Calculated properties

Task: estimate the optPBE-vdW result for trigonal In<sub>2</sub>GaTe<sub>2</sub>Se (No. 164) (under biaxial strain of +3% in the (11-20) plane).
Answer: computed band gap 0.00 eV

Task: estimate the DFT (PBEsol) result for orthorhombic GaAl<sub>2</sub>N<sub>3</sub> (No. 44) (+1.5% axial strain along [001] at fixed cross-section).
Answer: computed band gap 3.06 eV
When GaAl2N3 (alloy, P63mc) is measured, the band gap is 4.87 eV (film, optical transmittance and reflectance).

Task: estimate the DFT (PBEsol) result for Y2Ru3Ni (R-3m) (on the lattice of Sc2Ru3Ni).
Answer: computed band gap 0.00 eV

Task: estimate the HSE06 hybrid DFT result for Mg3CdZn4S8 (P3m1).
Answer: computed band gap 2.91 eV

Q: What does HSE06 hybrid DFT give for Ge2Sn4Se5Te (P3m1) (-0.5% biaxial strain in the (11-20) plane)?
A: The computed band gap is 0.46 eV.

Task: estimate the DD-r²SCANH result for orthorhombic BaSn<sub>2</sub>F<sub>6</sub> (No. 71).
Answer: computed band gap 5.98 eV

Task: estimate the optB86b-vdW result for Ta2Mo (Fmmm).
Answer: computed band gap 0.00 eV

Task: estimate the HISS result for tetragonal ordered CuIn<sub>0.5</sub>Al<sub>0.5</sub>Se<sub>2</sub> (No. 82).
Answer: computed band gap 2.08 eV

Q: What does evGW@r²SCAN give for monoclinic Li<sub>3</sub>AsSe<sub>3</sub>S (No. 8)?
A: The computed band gap is 3.72 eV.

Q: What does DSH+SOC give for K3Ta2PO9 (P-3m1)?
A: The computed band gap is 4.87 eV.

Task: estimate the HSEsol+SOC result for NbGe2 (Fddd).
Answer: computed band gap 0.00 eV
Experiment gives NbGe2 (phase not stated) a band gap of 0 eV (metallic, no gap).

Task: estimate the HISS result for orthorhombic TaW<sub>2</sub>MoP<sub>4</sub> (No. 25).
Answer: computed band gap 0.00 eV